formula  space group  case  functional  remark  result  experiment
ordered Mg0.5Zn0.5O  R3m  (0001) in-plane biaxial strain of -1.5%, no out-of-plane cell relaxation  TASK  -  computed min. direct gap 3.019 eV  Mg0.5Zn0.5O (alloy, P63mc): band gap = 4.5 eV (film)
TiP2O6F2  P-3m1  +1.5% biaxial strain in the (0001) plane, other dimensions held  optB88-vdW  doubtful: it relaxed to a cell whose proportions differ from the given one's by over 8%  E_strained − E_unstrained 5.149 meV/atom; average in-plane stress (σxx + σyy)/2 (tensile > 0) 4.350 GPa  -
InAlAsSb  Pmm2  -  HSE06 hybrid DFT  -  lattice parameter along the a axis 4.317 Å; b-axis lattice constant 4.337 Å; c 12.21 Å; ρ_calc 4.917 g/cm3; mean nearest-neighbor separation 2.619 Å  -
LaSnSbO6  P312  -  HSE06 hybrid DFT  -  computed bandgap energy 5.04 eV  -
BeO2  Pa-3  -  r2SCAN+D3(BJ)-ATM  -  εs 14.8  -
silicon carbide  Imm2  -  r2SCAN-L  doubtful: the gap is so narrow that the bands may be crossed or inverted  computed min. direct gap 0.661 eV  SiC (cubic, F-43m): smallest direct gap = 6.0 eV (300 K)
CaH4S2Br2  C2/m  -  vdW-DF-cx  -  computed min. direct gap 3.478 eV  -
ordered In0.5Ga0.5S  I4/mcm  -  SCAN+rVV10  doubtful: it includes the strain energy of another functional's geometry  formation enthalpy -0.73 eV/atom  -
TaRuPtPd  Pmmm  -  DFT (PBEsol)  -  computed bandgap energy 0.00 eV  -
WMo2CoRu  Fmm2  -  SevenNet-l3i5 (machine-learned potential)  doubtful: the cell and its end members may not have kept one structure  mixing enthalpy with respect to I4mm WMo2Co2 and I4mm WMo2Ru2 -12.83 meV/atom  -
CaCdSe2  R-3m  -  DFT (PBEsol)  -  atomic volume 23.9 Å³ per atom  -
Ga3NAs2  P3m1  -  DFT (PBEsol)  -  D(E) averaged from about 0.2 eV below to about 0.2 eV above EF 0.100 states/eV per atom  -